{"compound": "BaLa2Te3", "space_group": "No. 164", "method": "r2SCAN", "shear modulus [GPa]": 23, "modulus of elasticity [GPa]": 59}
{"compound": "BaFeTeO6", "space_group": "C2", "system": "temperature: 300", "method": "HSE06", "remark": "without scattering by spins", "largest eigenvalue of the κ_l tensor at 300 K (HSE06 + BTE) [W m⁻¹ K⁻¹]": 6.25, "isotopically pure mean κ_L at 300 K (HSE06, BTE) [W m⁻¹ K⁻¹]": 5.23, "phonon thermal conductivity along a at 300 K from the BTE with HSE06 force constants [W m⁻¹ K⁻¹]": 6.25, "HSE06-BTE κ_l ∥ b at 300 K [W m⁻¹ K⁻¹]": 5.80, "lattice part of the thermal conductivity parallel to c at 300 K (Boltzmann transport theory, HSE06 hybrid DFT) [W m⁻¹ K⁻¹]": 3.52}
{"compound": "wurtzite BP", "method": "r2SCAN", "shear modulus [GPa]": 174, "modulus of elasticity [GPa]": 389, "experiment": "BP (F-43m): shear modulus = 136 GPa, Young's modulus = 324 GPa"}
{"compound": "Cu2CdGeSe2S2", "space_group": "No. 5", "method": "r2SCAN's bands fitted to HSE06's (with spin-orbit coupling)", "HSE06+SOC band gap of the bands used [eV]": 1.18}
{"compound": "TbPdSb2", "space_group": "No. 129", "method": "r2SCAN", "calculated density [g/cc]": 8.99, "decomposition energy (negative if stable) [meV per atom]": 65, "density of states at the Fermi level [per eV per atom]": 0.55}
{"compound": "PbBi2O5", "space_group": "Pnma", "method": "HSE06", "calculated smallest direct band-gap energy E_g,dir [eV]": 2.22, "calculated SOC-corrected band gap [eV]": 1.85}
{"compound": "La4GeTe3", "space_group": "No. 139", "system": "spin-orbit: if heavy", "method": "Ziman's formula (on r2SCAN's electron-phonon coupling, with PBEsol's spin-orbit correction)", "temperature coefficient of the phonon-limited resistivity at 300 K (r2SCAN, with any spin-orbit correction) [% per K]": 0.347}
{"compound": "Be2PbGeAs4", "space_group": "No. 82", "method": "HSE06", "calculated smallest direct band-gap energy E_g,dir [eV]": 0.96}
{"compound": "Sc2GeTe", "space_group": "No. 166", "system": "(10-14) facet", "method": "r2SCAN", "surface energy σ [J m⁻²]": 0.7}
{"compound": "L12 YAl3", "space_group": "No. 221", "method": "r2SCAN", "spin polarization P of the electric current (P < 0 for minority spin) [%]": 0.00, "ħω_p (minimum over directions) [eV]": 6.06, "ω_p (maximum over directions) [eV]": 6.06, "ρ × λ [10⁻¹⁶ Ω m²]": 14.2, "ρ × λ (best axis) [10⁻¹⁶ Ω m²]": 14.2, "ρλ along the worst axis [10⁻¹⁶ Ω m²]": 14.2}
{"compound": "CaBi3O6", "space_group": "R-3", "method": "r2SCAN", "magnetization M [μ_B/atom]": 0.0}
{"compound": "Bi2GeTe4", "space_group": "R-3m", "method": "optB86b-vdW", "ΔH_f [eV atom⁻¹]": -0.2, "experiment": "formation enthalpy = -149.8 kJ/mol (powder, 298 K, EMF of concentration cells)"}
{"compound": "Bi2Si3O9", "space_group": "No. 176", "method": "r2SCAN's bands fitted to HSE06's (with spin-orbit coupling)", "HSE06+SOC band gap of the bands used [eV]": 4.79}
{"compound": "BaMg10Ag2", "space_group": "No. 69", "system": "(110) facet", "method": "r2SCAN", "surface energy σ [J m⁻²]": 0.8}
{"compound": "Zr6BI12", "space_group": "No. 148", "method": "time-dependent r2SCAN", "main EELS peak energy (TDDFT) [eV]": 18.0}
{"compound": "Ac4As3Se", "space_group": "No. 65", "method": "r2SCAN", "ΔH_f [eV atom⁻¹]": -1.9}